* hafnium mononitride (Fm$\bar{3}$m, No. 225), on the lattice of HfC: r2SCAN DOS within ~0.2 eV of E$_F$ 0.327 states/eV per atom, average electron speed at the Fermi level 10.37 10⁵ m/s, isotropically averaged Drude plasma energy 8.802 eV, bulk resistivity × MFP, directional mean 6.942 10⁻¹⁶ Ω m²; vs observed: HfN (Fm-3m): plasma energy = 8.01 eV (film, 295 K, Drude-Lorentz fit to published optical spectra)
* B2 RuGa, on the lattice of RuAl: PBEsol DOS within ~0.2 eV of E$_F$ 0.869 states/eV per atom, average electron speed at the Fermi level 4.900 10⁵ m/s, Voigt–Reuss–Hill shear modulus 108.9 GPa, Young's modulus E in the Hill approximation 284.5 GPa, elastic tensor component C$_{11}$ 351.9 GPa, elastic tensor component C$_{12}$ 191.0 GPa
* fluorite calcium fluoride: LDA electron effective mass m* 0.54 m0
* wurtzite zinc(II) sulfide (P6$_3$mc, No. 186), +3% biaxial strain in the (0001) plane: PBEsol out-of-plane strain normal to (0001) -1.806 %